{"formula": "BrLuS", "sg": "Pmmn", "xc": "HSE06", "V/N [Å³ per atom]": 32}
{"formula": "NaSb₂Sn₂", "sg": "R3m", "xc": "r2SCAN+rVV10", "V/N [Å³ per atom]": 31}
{"formula": "InGe3O3N3", "sg": "P-31m", "xc": "HSE06", "V/N [Å³ per atom]": 13}
{"formula": "CuITe₂", "sg": "P2₁/c", "xc": "r2SCAN+D4", "V/N [Å³ per atom]": 32, "experiment": "volume = 30.99 Å³/atom (diffraction)"}
{"formula": "chalcopyrite GaSb₀.₅As₀.₅", "xc": "HSE06+D3", "V/N [Å³ per atom]": 25}
{"formula": "LiMg4RhF12", "sg": "P21212", "xc": "r²SCAN", "V/N [Å³ per atom]": 11}
{"formula": "CPaSi₂V₂", "sg": "I4/mmm", "xc": "r²SCAN", "V/N [Å³ per atom]": 16}
{"formula": "Pd₆SiSn₂", "sg": "P6̄2m", "xc": "r²SCAN", "V/N [Å³ per atom]": 16}